Calculated properties

| Compound | Symmetry | System | Functional | Remark | Result | experiment |
|---|---|---|---|---|---|---|
| antifluorite Na2Se | Fm-3m | (001)-plane biaxial strain: +2% | PBEsol on HSE06 bands+SOC | - | electron mobility at 300 K (mean over directions) 93.48 cm²/(V s); electron mobility at 300 K (in the strained plane, on average) 93.85 cm²/(V s); electron mobility at 300 K (normal to the strained plane) 92.74 cm²/(V s) | - |
| half-Heusler PtHfGe | F-43m | under uniaxial strain of +1.6% in the [001] direction | PBEsol on HSE06 bands+SOC | - | electron mobility at 300 K (mean over directions) 66.99 cm²/(V s); electron mobility at 300 K (along the stress) 76.18 cm²/(V s); electron mobility at 300 K (across the stress, on average) 62.39 cm²/(V s); hole mobility at 300 K (mean over directions) 232.2 cm²/(V s); hole mobility at 300 K (along the stress) 209.8 cm²/(V s); hole mobility at 300 K (across the stress, on average) 243.4 cm²/(V s) | - |
| 2H-SnS2 | - | (0001)-plane biaxial strain: -2% | PBEsol on HSE06 bands+SOC | - | electron mobility at 300 K (mean over directions) 75.49 cm²/(V s); electron mobility at 300 K (in the strained plane, on average) 83.46 cm²/(V s); electron mobility at 300 K (normal to the strained plane) 59.55 cm²/(V s); hole mobility at 300 K (mean over directions) 28.10 cm²/(V s); hole mobility at 300 K (in the strained plane, on average) 36.69 cm²/(V s); hole mobility at 300 K (normal to the strained plane) 10.92 cm²/(V s) | SnS2 (P-3m1): electron mobility = 46 cm²/(V s) (single crystal, 298 K, n-type, vapor transport, annealed 500 C in sulfur) |
| InNaSe2 | R-3m | (0001)-plane biaxial strain: +3.6% | PBEsol on HSE06 bands+SOC | - | electron mobility at 300 K (mean over directions) 345.6 cm²/(V s); electron mobility at 300 K (in the strained plane, on average) 371.6 cm²/(V s); electron mobility at 300 K (normal to the strained plane) 293.7 cm²/(V s) | - |
| GaAlP2 | R3m | - | PBEsol on HSE06 bands+SOC | - | electron mobility at 300 K (mean over directions) 304.2 cm²/(V s); electron mobility at 300 K (in the basal plane) 282.3 cm²/(V s); electron mobility at 300 K (along c) 348.1 cm²/(V s); hole mobility at 300 K (mean over directions) 146.5 cm²/(V s); hole mobility at 300 K (in the basal plane) 159.7 cm²/(V s); hole mobility at 300 K (along c) 120.1 cm²/(V s) | - |
| BeTe | F-43m | - | PBEsol on HSE06 bands+SOC | - | electron mobility at 300 K (mean over directions) 448.4 cm²/(V s); hole mobility at 300 K (mean over directions) 608.1 cm²/(V s) | hole mobility = 20 cm²/(V s) (zincblende, 298 K) |
| zinc-blende ZnSe | F-43m | -2.4% uniaxial strain along [001] | PBEsol on HSE06 bands+SOC | - | electron mobility at 300 K (mean over directions) 809.5 cm²/(V s); electron mobility at 300 K (along the stress) 811.6 cm²/(V s); electron mobility at 300 K (across the stress, on average) 808.4 cm²/(V s); hole mobility at 300 K (mean over directions) 99.98 cm²/(V s); hole mobility at 300 K (along the stress) 129.0 cm²/(V s); hole mobility at 300 K (across the stress, on average) 85.47 cm²/(V s) | unstrained ZnSe (zincblende, F-43m): electron mobility = 530 cm²/(V s) (298 K), hole mobility = 28 cm²/(V s) (300 K, intrinsic) |
| cooperite (PtS) | - | under uniaxial strain of -1.5% in the [001] direction | PBEsol on HSE06 bands+SOC | - | electron mobility at 300 K (mean over directions) 356.6 cm²/(V s); electron mobility at 300 K (along the stress) 576.3 cm²/(V s); electron mobility at 300 K (across the stress, on average) 246.8 cm²/(V s) | - |
| InAlPAs | P3m1 | +0.75% biaxial strain in the (0001) plane | PBEsol on HSE06 bands+SOC | - | electron mobility at 300 K (mean over directions) 1388 cm²/(V s); electron mobility at 300 K (in the strained plane, on average) 1636 cm²/(V s); electron mobility at 300 K (normal to the strained plane) 893.7 cm²/(V s); hole mobility at 300 K (mean over directions) 160.2 cm²/(V s); hole mobility at 300 K (in the strained plane, on average) 189.7 cm²/(V s); hole mobility at 300 K (normal to the strained plane) 101.1 cm²/(V s) | - |
| ZnSiN2 | R3m | (11-20)-plane biaxial strain: +3% | PBEsol on HSE06 bands+SOC | - | electron mobility at 300 K (mean over directions) 588.2 cm²/(V s); electron mobility at 300 K (in the strained plane, on average) 535.1 cm²/(V s); electron mobility at 300 K (normal to the strained plane) 694.4 cm²/(V s); hole mobility at 300 K (mean over directions) 50.25 cm²/(V s); hole mobility at 300 K (in the strained plane, on average) 16.86 cm²/(V s); hole mobility at 300 K (normal to the strained plane) 117.0 cm²/(V s) | - |
| ordered Sc0.5Al0.5N | P-4m2 | (001)-plane biaxial strain: +1% | PBEsol on HSE06 bands+SOC | doubtful | electron mobility at 300 K (mean over directions) 288.3 cm²/(V s); electron mobility at 300 K (in the strained plane, on average) 306.3 cm²/(V s) | - |
| zinc-blende GaAs | - | (001)-plane biaxial strain: +4.5% | PBEsol on HSE06 bands+SOC | - | electron mobility at 300 K (mean over directions) 13380 cm²/(V s); electron mobility at 300 K (in the strained plane, on average) 12160 cm²/(V s); electron mobility at 300 K (normal to the strained plane) 15820 cm²/(V s); hole mobility at 300 K (mean over directions) 1699 cm²/(V s); hole mobility at 300 K (in the strained plane, on average) 924.1 cm²/(V s); hole mobility at 300 K (normal to the strained plane) 3248 cm²/(V s) | unstrained GaAs (F-43m): electron mobility = 9000 cm²/(V s) (295 K, Hall mobility), hole mobility = 400 cm²/(V s) (low field) |
| cubic antiperovskite Ca3NSb | - | under uniaxial strain of -1.6% in the [001] direction | PBEsol on HSE06 bands+SOC | - | electron mobility at 300 K (mean over directions) 202.9 cm²/(V s); electron mobility at 300 K (along the stress) 119.4 cm²/(V s); electron mobility at 300 K (across the stress, on average) 244.7 cm²/(V s); hole mobility at 300 K (mean over directions) 300.2 cm²/(V s); hole mobility at 300 K (along the stress) 412.7 cm²/(V s); hole mobility at 300 K (across the stress, on average) 244.0 cm²/(V s) | - |
| zinc-blende BP | F-43m | -1% uniaxial strain along [111] | PBEsol on HSE06 bands+SOC | - | electron mobility at 300 K (mean over directions) 1227 cm²/(V s); electron mobility at 300 K (along the stress) 1099 cm²/(V s); electron mobility at 300 K (across the stress, on average) 1291 cm²/(V s); hole mobility at 300 K (mean over directions) 2251 cm²/(V s); hole mobility at 300 K (along the stress) 4870 cm²/(V s); hole mobility at 300 K (across the stress, on average) 940.9 cm²/(V s) | unstrained BP (sphalerite, low-temperature, F-43m): hole mobility = 70 cm²/(V s) (298 K); unstrained BP (zincblende, F-43m): electron mobility = 40 cm²/(V s) (300 K, approximate) |
| MgGeN2 | R3m | - | PBEsol on HSE06 bands+SOC | - | electron mobility at 300 K (mean over directions) 888.3 cm²/(V s); electron mobility at 300 K (in the basal plane) 988.5 cm²/(V s); electron mobility at 300 K (along c) 687.8 cm²/(V s); electron mobility at 300 K (in the strained plane, on average) 988.5 cm²/(V s); electron mobility at 300 K (normal to the strained plane) 687.8 cm²/(V s) | - |
| ordered In0.5Ga0.5N | P-4m2 | (110)-plane biaxial strain: -2% | PBEsol on HSE06 bands+SOC | - | electron mobility at 300 K (mean over directions) 2602 cm²/(V s); electron mobility at 300 K (in the strained plane, on average) 2603 cm²/(V s); electron mobility at 300 K (normal to the strained plane) 2601 cm²/(V s); hole mobility at 300 K (mean over directions) 219.8 cm²/(V s); hole mobility at 300 K (in the strained plane, on average) 270.0 cm²/(V s); hole mobility at 300 K (normal to the strained plane) 119.5 cm²/(V s) | - |
| 2H-SiC | P63mc | -1.6% biaxial strain in the (11-20) plane | PBEsol on HSE06 bands+SOC | - | electron mobility at 300 K (mean over directions) 1543 cm²/(V s); electron mobility at 300 K (in the strained plane, on average) 1651 cm²/(V s); electron mobility at 300 K (normal to the strained plane) 1329 cm²/(V s); hole mobility at 300 K (mean over directions) 263.9 cm²/(V s); hole mobility at 300 K (in the strained plane, on average) 323.1 cm²/(V s); hole mobility at 300 K (normal to the strained plane) 145.4 cm²/(V s) | SiC (4H, P63mc): electron mobility = 1000 cm²/(V s) (298 K, undoped); unstrained SiC (phase not stated): hole mobility = 40 cm²/(V s) (single crystal, 300 K) |
| wurtzite InN | P63mc | +1.2% uniaxial strain along [11-20] | PBEsol on HSE06 bands+SOC | - | electron mobility at 300 K (mean over directions) 4811 cm²/(V s); electron mobility at 300 K (along the stress) 4921 cm²/(V s); electron mobility at 300 K (across the stress, on average) 4755 cm²/(V s); hole mobility at 300 K (mean over directions) 66.87 cm²/(V s); hole mobility at 300 K (across the stress, on average) 76.98 cm²/(V s) | unstrained InN (wurtzite, P63mc): electron mobility = 3200 cm²/(V s), hole mobility = 30 cm²/(V s) (300 K) |
| rock-salt CaS | Fm-3m | (001)-plane biaxial strain: +0.8% | PBEsol on HSE06 bands+SOC | - | electron mobility at 300 K (mean over directions) 75.90 cm²/(V s); electron mobility at 300 K (in the strained plane, on average) 77.38 cm²/(V s); electron mobility at 300 K (normal to the strained plane) 72.95 cm²/(V s) | - |
| cubic AlAs | - | - | PBEsol on HSE06 bands+SOC | - | electron mobility at 300 K (mean over directions) 465.7 cm²/(V s); hole mobility at 300 K (mean over directions) 189.3 cm²/(V s) | electron mobility = 180 cm²/(V s) (cubic, 300 K), hole mobility = 105 cm²/(V s) (300 K) |
| wurtzite AlN | P63mc | +0.5% biaxial strain in the (10-10) plane | PBEsol on HSE06 bands+SOC | - | electron mobility at 300 K (mean over directions) 839.5 cm²/(V s); electron mobility at 300 K (in the strained plane, on average) 780.5 cm²/(V s); electron mobility at 300 K (normal to the strained plane) 957.5 cm²/(V s); hole mobility at 300 K (mean over directions) 65.89 cm²/(V s); hole mobility at 300 K (in the strained plane, on average) 86.87 cm²/(V s); hole mobility at 300 K (normal to the strained plane) 23.91 cm²/(V s) | unstrained AlN (P63mc): electron mobility = 426 cm²/(V s); unstrained AlN (wurtzite, P63mc): hole mobility = 14 cm²/(V s) (300 K, intrinsic) |
| cubic BAs | F-43m | - | PBEsol on HSE06 bands+SOC | - | electron mobility at 300 K (mean over directions) 1353 cm²/(V s); hole mobility at 300 K (mean over directions) 2128 cm²/(V s) | - |
| AlYN2 | P3m1 | - | PBEsol on HSE06 bands+SOC | - | electron mobility at 300 K (mean over directions) 358.2 cm²/(V s); electron mobility at 300 K (in the basal plane) 402.7 cm²/(V s); electron mobility at 300 K (along c) 269.2 cm²/(V s) | - |
| NaCl-type SrTe | - | under an applied pressure of 0.5 GPa | PBEsol on HSE06 bands+SOC | - | electron mobility at 300 K (mean over directions) 75.42 cm²/(V s); hole mobility at 300 K (mean over directions) 57.54 cm²/(V s) | - |
| zinc-blende GaP | F-43m | at 1 GPa | PBEsol on HSE06 bands+SOC | - | electron mobility at 300 K (mean over directions) 284.4 cm²/(V s); hole mobility at 300 K (mean over directions) 245.2 cm²/(V s) | GaP (sphalerite, F-43m) at ambient pressure: hole mobility = 150 cm²/(V s) (293 K); GaP (zincblende, F-43m) at ambient pressure: electron mobility = 160 cm²/(V s) (300 K, drift mobility) |
| zinc-blende CdSe | F-43m | +1% biaxial strain in the (001) plane | PBEsol on HSE06 bands+SOC | - | electron mobility at 300 K (mean over directions) 750.9 cm²/(V s); electron mobility at 300 K (in the strained plane, on average) 750.5 cm²/(V s); electron mobility at 300 K (normal to the strained plane) 751.7 cm²/(V s); hole mobility at 300 K (mean over directions) 55.02 cm²/(V s); hole mobility at 300 K (in the strained plane, on average) 48.90 cm²/(V s); hole mobility at 300 K (normal to the strained plane) 67.25 cm²/(V s) | unstrained CdSe (zincblende, F-43m): hole mobility = 10 cm²/(V s) (intrinsic); unstrained CdSe (β, F-43m): electron mobility = 500 cm²/(V s) (single crystal, 300 K, largest measured, nearly pure) |
| zinc-blende ZnS | F-43m | (001)-plane biaxial strain: +1.2% | PBEsol on HSE06 bands+SOC | - | electron mobility at 300 K (mean over directions) 448.7 cm²/(V s); electron mobility at 300 K (in the strained plane, on average) 450.0 cm²/(V s); electron mobility at 300 K (normal to the strained plane) 446.0 cm²/(V s); hole mobility at 300 K (mean over directions) 57.82 cm²/(V s); hole mobility at 300 K (in the strained plane, on average) 52.55 cm²/(V s); hole mobility at 300 K (normal to the strained plane) 68.34 cm²/(V s) | unstrained ZnS (cubic, F-43m): hole mobility = 0.001 m²/(V s), or 10 cm²/(V s) (298 K); unstrained ZnS (sphalerite, F-43m): electron mobility = 180 cm²/(V s) (298 K) |
| wurtzite GaN | P63mc | -3% uniaxial strain along [0001] | PBEsol on HSE06 bands+SOC | - | electron mobility at 300 K (mean over directions) 1317 cm²/(V s); electron mobility at 300 K (along the stress) 990.9 cm²/(V s); electron mobility at 300 K (across the stress, on average) 1481 cm²/(V s); hole mobility at 300 K (mean over directions) 148.2 cm²/(V s); hole mobility at 300 K (along the stress) 291.0 cm²/(V s); hole mobility at 300 K (across the stress, on average) 76.80 cm²/(V s) | unstrained GaN (P63mc): hole mobility = 10 cm²/(V s); unstrained GaN (wurtzite, P63mc): electron mobility = 1250 cm²/(V s) |
| zinc-blende BeS | - | under uniaxial strain of -0.5% in the [110] direction | PBEsol on HSE06 bands+SOC | - | electron mobility at 300 K (mean over directions) 582.1 cm²/(V s); electron mobility at 300 K (along the stress) 525.6 cm²/(V s); electron mobility at 300 K (across the stress, on average) 610.4 cm²/(V s); hole mobility at 300 K (mean over directions) 172.2 cm²/(V s); hole mobility at 300 K (along the stress) 255.3 cm²/(V s); hole mobility at 300 K (across the stress, on average) 130.7 cm²/(V s) | - |
| antifluorite Li2Se | Fm-3m | +0.8% uniaxial strain along [001] | PBEsol on HSE06 bands+SOC | - | electron mobility at 300 K (mean over directions) 116.1 cm²/(V s); electron mobility at 300 K (along the stress) 128.2 cm²/(V s); electron mobility at 300 K (across the stress, on average) 110.1 cm²/(V s); hole mobility at 300 K (mean over directions) 27.17 cm²/(V s); hole mobility at 300 K (along the stress) 26.26 cm²/(V s); hole mobility at 300 K (across the stress, on average) 27.62 cm²/(V s) | - |
| ZnTe | F-43m | (001)-plane biaxial strain: +3% | PBEsol on HSE06 bands+SOC | - | electron mobility at 300 K (mean over directions) 1357 cm²/(V s); electron mobility at 300 K (in the strained plane, on average) 1349 cm²/(V s); electron mobility at 300 K (normal to the strained plane) 1371 cm²/(V s); hole mobility at 300 K (mean over directions) 258.9 cm²/(V s); hole mobility at 300 K (in the strained plane, on average) 210.3 cm²/(V s); hole mobility at 300 K (normal to the strained plane) 356.0 cm²/(V s) | unstrained ZnTe (F-43m): hole mobility = 100 cm²/(V s) (298 K); unstrained ZnTe (zincblende, F-43m): electron mobility = 330 cm²/(V s) |
| ordered Ge0.5Si0.5C | P-4m2 | under uniaxial strain of -0.5% in the [001] direction | PBEsol on HSE06 bands+SOC | doubtful | electron mobility at 300 K (mean over directions) 1355 cm²/(V s); electron mobility at 300 K (along the stress) 2018 cm²/(V s); electron mobility at 300 K (across the stress, on average) 1024 cm²/(V s); hole mobility at 300 K (mean over directions) 362.4 cm²/(V s); hole mobility at 300 K (along the stress) 353.8 cm²/(V s); hole mobility at 300 K (across the stress, on average) 366.7 cm²/(V s) | - |